Calculated properties

formula	symmetry	case	experimental value	functional	remark	result
Sr3Hf2Se7	I4/mmm	-	-	PET-OMat-S (machine-learned potential)	-	lowest optical phonon at the zone centre (negative if imaginary) -58.07 cm⁻¹
C6NH6Br3	P21/m	-3% (001) biaxial strain	-	vdW-DF-cx	-	calculated band gap 3.46 eV
Au3GaSbBi	P21/m	-	-	r2SCAN	doubtful: it includes the strain energy of another functional's geometry	formation energy -0.03 eV per atom
AgCo4Ni3	P3m1	-0.75% (0001) biaxial strain	-	optB88-vdW	-	magnetic moment 1.00 μB per atom
Mg2Cu3ZnO6	Pm	-	-	LDA	doubtful: a missing or small moment may come from starting with too little spin, or none	density of states within about 0.4 eV of the Fermi level 0.287 states/eV per atom
V2Cr2Al5	Immm	+1% (001) biaxial strain	-	PBEsol	-	longest distance from V to its first shell of neighbours 2.885 Å; strain normal to the (001) plane -0.510 %
SO2	Aea2	-	volume 18.45 Å³/atom (143 K, diffraction)	r2SCAN+D3(BJ)	-	volume 16.9 Å³ per atom
MgZrCo2	Fm-3m	+3% (110) biaxial strain	-	r2SCAN	-	volume 14.9 Å³ per atom
Fe6PtPdMn2	P4mm	-	-	r2SCAN	doubtful	volume 13.2 Å³ per atom
Hf2VS4Te2	Cm	-	-	r2SCAN+SOC	-	density of states within about 0.2 eV of the Fermi level 0.377 states/eV per atom; largest spin moment on one atom 1.562 μB; largest orbital moment on one atom, in size 0.019 μB
CaIrO3	P6322	+1.5% (0001) biaxial strain	unstrained CaIrO3 (Cmcm): volume 11.34 Å³/atom (diffraction)	LDA	-	volume 13.2 Å³ per atom
KAlTe2	Cccm	-	-	AM05	doubtful: it includes the strain energy of another functional's geometry	energy relative to the C2/c structure 41.91 meV/atom
SrPt3B	P4mm	-	-	r2SCAN	-	density 13.73 g/cm³; mean distance to the nearest neighbour 2.310 Å; lattice constant a 4.057 Å; lattice constant c 5.025 Å; mean distance from the Sr site to its 16 nearest neighbours 3.157 Å
Mn3Ga2Si	Cmmm	at the lattice parameters of Mn3Al2Si	-	PBEsol	-	density of states within about 0.2 eV of the Fermi level 0.587 states/eV per atom; spin polarisation near the Fermi level -40.48 %; shear modulus (Hill average) 65.30 GPa; Young's modulus (Hill average) 173.5 GPa; largest spin moment on one atom 2.088 μB; Poisson's ratio (Hill average) 0.329
LiSc2BiO6	R3	-1.5% biaxial strain in the (0001) plane	-	BEEF-vdW	-	hole mass (harmonic mean over directions) 2.074 m_e; energy relative to the unstrained cell 4.741 meV/atom; mean in-plane stress, positive in tension -3.882 GPa
Mn5Rh	Amm2	-	-	WC	doubtful: it includes the strain energy of another functional's geometry	formation energy -0.03 eV per atom
LaIrPd	Imma	+3% (001) biaxial strain	-	PBEsol	-	volume 19.2 Å³ per atom
Co5Ni2Si2Ge2	P3m1	-	-	PBEsol	-	magnetic moment 0.03 μB per atom
ordered Ge0.5Si0.5O2	Cmmm	at the lattice parameters of SnSiO4	-	GW (G0W0@r2SCAN)	-	calculated band gap 3.69 eV
AgCdInSe3	Cm	ordering with Cm symmetry, 57% of pairs unlike	-	r2SCAN	-	volume 28.4 Å³ per atom
Ba2ZnMg	Imm2	-	-	HSE06	-	formation energy -0.06 eV per atom
CaGa4O7	C2/c	sheared by +3% between the [100] and [010] axes	-	HSE06	doubtful: the cell may not be fully relaxed	calculated smallest direct gap 4.444 eV
GeSi13	Cm	under uniaxial strain of -0.8% in the [010] direction	-	Tersoff (force field)	-	energy relative to the unstrained cell 0.568 meV/atom; uniaxial stress, positive in tension -1.108 GPa
YGaCl6	R-3	-	-	SevenNet-0 (machine-learned potential)	-	lowest optical phonon at the zone centre (negative if imaginary) 81.42 cm⁻¹